First-principles data

Formula  Space group  Case  Theory  Remark  Result  experiment
tetragonal rhenium molybdenum oxide ReMoO$_{6}$  P4/mmm  (001)-plane biaxial strain: +1%  GGA-PBEsol  -  lattice constant a 3.814 angstrom; lattice parameter c 7.550 angstrom; mass density 5.718 g/cm3; ⟨d$_{NN}$⟩ 1.890 angstrom; min. Mo–1NN distance 1.907 angstrom; d$_{max}$ from Mo to its first coordination shell 1.913 angstrom  -
AgCu3Ni2Sn2  Pmm2  +0.75% uniaxial strain along [100]  r²SCAN  -  lattice constant a 4.041 angstrom; b lattice parameter 4.031 angstrom; lattice parameter c 7.031 angstrom; mass density 9.474 g/cm3; ⟨d$_{NN}$⟩ 2.633 angstrom; min. Ag–1NN distance 2.727 angstrom  -
monoclinic Sn$_{2}$OF$_{2}$  C2/m  -  rev-vdW-DF2  -  lattice constant a 9.210 angstrom; b lattice parameter 7.905 angstrom; lattice parameter c 5.180 angstrom; mass density 5.184 g/cm3; ⟨d$_{NN}$⟩ 2.136 angstrom; ∠(a, c) of the conventional cell 98.07 degrees  a = 9.296, b = 8.076, c = 5.074 Å (diffraction structure determination, on the paper's own axes), density = 5.11 g/cm³ (single crystal, measured density)
CuGaCr4S8  F-43m  -2% uniaxial strain along [111]  GGA-PBE  -  lattice constant a 9.944 angstrom; mass density 4.040 g/cm3; ⟨d$_{NN}$⟩ 2.324 angstrom; min. Cr–1NN distance 2.365 angstrom; d$_{max}$ from Cr to its first coordination shell 2.439 angstrom  unstrained CuGaCr4S8 (A-site-ordered spinel (breathing pyrochlore), F-43m): a = 9.92 Å (300 K, synchrotron powder XRD)
Mn3Au2Al  Fd-3m  -  GGA-PBE  -  lattice constant a 11.71 angstrom  -
orthorhombic barium strontium titanium oxide Ba$_{2}$SrTi$_{3}$O$_{9}$  Cmmm  under 20 GPa  GGA-PBEsol  -  lattice constant a 5.427 angstrom; b lattice parameter 16.26 angstrom; lattice parameter c 3.833 angstrom; mass density 6.384 g/cm3; ⟨d$_{NN}$⟩ 2.069 angstrom; min. Ti–1NN distance 1.905 angstrom  -
monoclinic lithium iron(III) pyrophosphate  P2$_{1}$  spin-restricted  GGA-PBE  -  lattice constant a 4.782 angstrom; b lattice parameter 7.931 angstrom; lattice parameter c 6.923 angstrom; mass density 3.143 g/cm3; ⟨d$_{NN}$⟩ 1.610 angstrom  LiFeP2O7 (P21): a = 4.823, b = 8.081, c = 6.942 Å (powder, diffraction, on the paper's own axes)
tetragonal lead zirconium titanium oxide Pb$_{3}$ZrTi$_{2}$O$_{9}$  P4mm  (001)-plane biaxial strain: +1.5%  GGA-PBE  -  lattice constant a 3.983 angstrom; lattice parameter c 13.33 angstrom; mass density 7.483 g/cm3; ⟨d$_{NN}$⟩ 2.048 angstrom; min. Zr–1NN distance 1.945 angstrom; d$_{max}$ from Zr to its first coordination shell 2.076 angstrom  -
2H delafossite copper aluminum oxide  -  (0001)-plane biaxial strain: -1.2%  GGA-PBE  -  lattice constant a 2.847 angstrom; lattice parameter c 11.44 angstrom; mass density 5.067 g/cm3; ⟨d$_{NN}$⟩ 1.889 angstrom; min. Al–1NN distance 1.913 angstrom; d$_{max}$ from Al to its first coordination shell 1.913 angstrom  unstrained CuAlO2 (delafossite, 2H, P63/mmc): a = 2.863, c = 11.314 Å; unstrained CuAlO2 (delafossite, R-3m): density = 5.06 g/cm³
orthorhombic cesium manganese sulfide Cs$_{2}$MnS$_{2}$  Ibam  uniaxial [001] strain of -1%  GGA-PBE  -  lattice constant a 7.489 angstrom; b lattice parameter 14.00 angstrom; lattice parameter c 6.460 angstrom; mass density 3.773 g/cm3; ⟨d$_{NN}$⟩ 2.882 angstrom; min. S–1NN distance 2.449 angstrom  Cs2MnS2 (Ibam): a = 7.589, b = 13.781, c = 6.414 Å (diffraction, on the paper's own axes)
rhombohedral magnesium cobalt zinc oxide Mg$_{2}$CoZn$_{2}$O$_{5}$  R$\bar{3}$m  -  PBE+U  -  lattice constant a 3.037 angstrom; lattice parameter c 37.13 angstrom  -
monoclinic Sn$_{2}$SSe$_{3}$  C2/m  (100)-plane biaxial strain: -2%  PBE+D3(BJ)  -  lattice constant a 25.18 angstrom; b lattice parameter 3.725 angstrom; lattice parameter c 6.442 angstrom; mass density 5.757 g/cm3; ⟨d$_{NN}$⟩ 2.661 angstrom; min. Se–1NN distance 2.694 angstrom  -
monoclinic intermetallic TiNbAl$_{6}$  C2/m  (100)-plane biaxial strain: +1%  DFT-LDA  -  lattice constant a 9.319 angstrom; b lattice parameter 3.824 angstrom; lattice parameter c 7.655 angstrom; mass density 4.044 g/cm3; ⟨d$_{NN}$⟩ 2.701 angstrom; min. Ti–1NN distance 2.691 angstrom  -
tetragonal intermetallic FePt$_{2}$Ni$_{9}$  P4/mmm  -  GGA-PBEsol  -  lattice constant a 3.566 angstrom; lattice parameter c 10.67 angstrom; mass density 11.92 g/cm3; ⟨d$_{NN}$⟩ 2.486 angstrom; min. Pt–1NN distance 2.522 angstrom; d$_{max}$ from Pt to its first coordination shell 2.571 angstrom  -
C15 YFe$_{2}$  Fd$\bar{3}$m  -  GGA-PBE  -  lattice constant a 7.274 angstrom; mass density 6.925 g/cm3; ⟨d$_{NN}$⟩ 2.720 angstrom; min. Y–1NN distance 3.016 angstrom; d$_{max}$ from Y to its first coordination shell 3.150 angstrom  a = 7.363 Å (MgCu2 type (C15))
hexagonal tungsten molybdenum nitride W$_{3}$Mo$_{5}$N$_{8}$  P$\bar{6}$m2  under 8 GPa  r²SCAN  -  lattice constant a 2.826 angstrom; lattice parameter c 22.86 angstrom; mass density 12.01 g/cm3; ⟨d$_{NN}$⟩ 2.146 angstrom; min. W–1NN distance 2.129 angstrom; d$_{max}$ from W to its first coordination shell 2.240 angstrom  -
hexagonal intermetallic AgIn  P$\bar{6}$m2  (0001)-plane biaxial strain: +4.5%  GGA-PBEsol  -  lattice constant a 3.307 angstrom; lattice parameter c 4.397 angstrom; mass density 8.878 g/cm3; ⟨d$_{NN}$⟩ 2.912 angstrom; min. In–1NN distance 2.912 angstrom; d$_{max}$ from In to its first coordination shell 3.307 angstrom  -
alpha-V2O5  Pmmn  at 0.5 GPa  PBE+D3(BJ)  -  lattice constant a 3.548 angstrom; b lattice parameter 11.65 angstrom; mass density 3.396 g/cm3; ⟨d$_{NN}$⟩ 1.702 angstrom; min. O–1NN distance 1.595 angstrom; d$_{max}$ from O to its first coordination shell 2.051 angstrom  V2O5 (Pmmn): a = 11.51, c = 4.37 Å (single crystal, on the paper's own axes); V2O5 (orthorhombic, Pmmn) at ambient pressure: density = 3.35 g/cm³
TaAlB4  Pmmm  -  GGA-PBE  -  lattice constant a 3.035 angstrom; b lattice parameter 3.322 angstrom; lattice parameter c 5.274 angstrom; mass density 7.842 g/cm3; ⟨d$_{NN}$⟩ 1.961 angstrom  -
AlF3  Pm-3m  -  GGA-PBEsol  -  lattice constant a 3.608 angstrom; mass density 2.969 g/cm3; ⟨d$_{NN}$⟩ 1.804 angstrom; min. F–1NN distance 1.804 angstrom; d$_{max}$ from F to its first coordination shell 1.804 angstrom  AlF3 (trigonal, R-3c): density = 3.1 g/cm³
rhombohedral BiSb$_{3}$Se$_{3}$Te$_{3}$  R3m  (001)-plane biaxial strain: +0.8%  PBE+D3(BJ)  -  lattice constant a 4.214 angstrom; lattice parameter c 57.36 angstrom; mass density 6.745 g/cm3; ⟨d$_{NN}$⟩ 2.957 angstrom; min. Sb–1NN distance 2.850 angstrom; d$_{max}$ from Sb to its first coordination shell 3.174 angstrom  -
ZrSiC2  R3m  -  GGA-PBEsol  -  lattice constant a 3.287 angstrom; lattice parameter c 16.89 angstrom; mass density 4.521 g/cm3; ⟨d$_{NN}$⟩ 1.971 angstrom  -
orthorhombic SrBiO$_{2}$I  Cmcm  (010)-plane biaxial strain: -0.5%  GGA-PBEsol  -  lattice constant a 5.830 angstrom; b lattice parameter 13.47 angstrom; lattice parameter c 5.714 angstrom; mass density 6.744 g/cm3; ⟨d$_{NN}$⟩ 2.526 angstrom; min. I–1NN distance 3.503 angstrom  SrBiO2I (Cmcm): a = 5.872, b = 13.534, c = 5.736 Å (diffraction, on the paper's own axes)
AlB2-type HfB2  P6/mmm  -0.8% uniaxial strain along [0001]  r²SCAN  -  lattice constant a 3.139 angstrom; lattice parameter c 3.450 angstrom; mass density 11.29 g/cm3; ⟨d$_{NN}$⟩ 2.042 angstrom; min. Hf–1NN distance 2.502 angstrom; d$_{max}$ from Hf to its first coordination shell 2.502 angstrom  unstrained HfB2 (P6/mmm): a = 3.14, c = 3.48 Å (powder); unstrained HfB2 (hexagonal, P6/mmm): density = 11.2 g/cm³ (theoretical density)
cubic yttrium nickel aluminum oxide YNi$_{3}$Al$_{4}$O$_{12}$  Im$\bar{3}$  -  PBE+U  -  lattice constant a 7.176 angstrom  -
vacancy-ordered double perovskite cesium hexachlorostannate  -  -  GGA-PBE  -  lattice constant a 10.73 angstrom; mass density 3.206 g/cm3; ⟨d$_{NN}$⟩ 2.772 angstrom; min. Cs–1NN distance 3.801 angstrom; d$_{max}$ from Cs to its first coordination shell 3.801 angstrom  a = 10.37 Å (K2PtCl6 type (J1_1))
monoclinic Nb$_{3}$Co$_{3}$SnGeSi$_{2}$  Pm  uniaxial [100] strain of -1%  r²SCAN  -  lattice constant a 6.099 angstrom; b lattice parameter 3.611 angstrom; lattice parameter c 7.015 angstrom; mass density 7.558 g/cm3; ⟨d$_{NN}$⟩ 2.384 angstrom; min. Co–1NN distance 2.202 angstrom  -
monoclinic Ge$_{2}$SbPO  Cm  (100)-plane biaxial strain: -1.5%  GGA-PBEsol  -  lattice constant a 6.361 angstrom; b lattice parameter 10.92 angstrom; lattice parameter c 12.27 angstrom; mass density 4.897 g/cm3; ⟨d$_{NN}$⟩ 2.092 angstrom; min. P–1NN distance 2.351 angstrom  -
rhombohedral chromium manganese silicide Cr$_{3}$MnSi$_{4}$  R3  -  GGA-PBEsol  -  lattice constant a 6.443 angstrom; lattice parameter c 7.825 angstrom; mass density 5.724 g/cm3; ⟨d$_{NN}$⟩ 2.293 angstrom  -
orthorhombic tantalum tungsten oxide TaW$_{3}$O$_{8}$  Pmmm  (100)-plane biaxial strain: -0.75%  GGA-PBE  -  lattice constant a 2.763 angstrom; b lattice parameter 7.007 angstrom; lattice parameter c 7.025 angstrom; mass density 10.51 g/cm3; ⟨d$_{NN}$⟩ 1.986 angstrom; min. W–1NN distance 1.973 angstrom  -
Cu4Mn4PAs3  Amm2  -1% biaxial strain in the (001) plane  GGA-PBEsol  not the ground state; doubtful  lattice constant a 3.454 angstrom; b lattice parameter 6.992 angstrom; min. As–1NN distance 2.334 angstrom; d$_{max}$ from As to its first coordination shell 2.638 angstrom; strain perpendicular to the (001) plane 0.607 %  -
beta-quartz silica  -  uniaxial [0001] strain of -0.75%  GGA-PBE  -  lattice constant a 5.121 angstrom; lattice parameter c 5.543 angstrom; mass density 2.377 g/cm3; ⟨d$_{NN}$⟩ 1.622 angstrom; min. Si–1NN distance 1.622 angstrom; d$_{max}$ from Si to its first coordination shell 1.622 angstrom  unstrained SiO2 (β-quartz, P6222): a = 5.01, c = 5.47 Å (high-temperature phase), density = 2.533 g/cm³